First-principles data

## ZnSiSbP [I2$_{1}$2$_{1}$2$_{1}$], constrained to the ZnSiSbAs lattice
DFT-PBEsol results
calculated bandgap energy: 0.32 eV

## Rb$_{2}$SrSn$_{2}$Se$_{4}$ [C2/m]
MACE-MPA-0 (machine-learned potential) results
E$_{form}$: -1.08 eV per atom

## MgCd$_{2}$Hg$_{2}$Te$_{5}$ [Imm2], biaxial ε$_{∥}$ = +1.5%, (001) plane
DFT-HSE06 results
cell parameter a: 4.703 Å
cell length b: 4.703 Å
unit-cell edge length c: 31.96 Å
ρ$_{calc}$: 6.052 g/cm3
average distance from each atom to its closest neighbor: 2.838 Å
minimum first-shell coordination distance d$_{min}$ of Mg: 2.807 Å

## Au3In [Pmmn], +2.25% biaxial strain in the (001) plane, other dimensions held
vdW-DF-cx results
electronic density of states near the Fermi level (within about 0.2 eV): 0.324 states/eV per atom

## Ta5Nb2 [I4/mmm]
revTPSS results
electronic density of states near the Fermi level (within about 0.2 eV): 1.376 states/eV per atom

## MnBi$_{2}$O$_{6}$ [P$\bar{3}$1m]
PET-OMat-S (machine-learned potential) results
mean atomic volume: 14.0 Å3/atom

## GdWO$_{4}$ [Cmmm]
DFT-PBEsol results
magnetic moment per atom: 1.19 μB per atom

## bismuth oxysulphide [Pnnm]
DFT-PBEsol results
calculated direct band gap: 1.100 eV

## Bi$_{3}$SbS$_{2}$Te$_{4}$ [R3m], -3.6% biaxial (0001) strain at constant perpendicular cell length
HSE06+D3 results
calculated direct band gap: 1.086 eV
mean in-plane stress σ$_{∥}$ (positive = tensile): -4.184 GPa

## CuAuBiSn$_{2}$ [P3m1]
HISS results
electronic density of states near the Fermi level (within about 0.2 eV): 0.355 states/eV per atom

## Hf$_{2}$FeCu$_{3}$Al$_{2}$ [P3m1]
PET-OMat-S (machine-learned potential) results
E$_{form}$: -0.29 eV per atom

## C$_{20}$H$_{20}$F$_{6}$O$_{4}$PS$_{12}$ [P$\bar{1}$], P = 0.5 GPa
HSE06+D3(BJ) results
mean atomic volume: 11.3 Å3/atom
observed: C20H20F6O4PS12 (P-1) at ambient pressure: volume 12.20 Å³/atom (293 K, diffraction)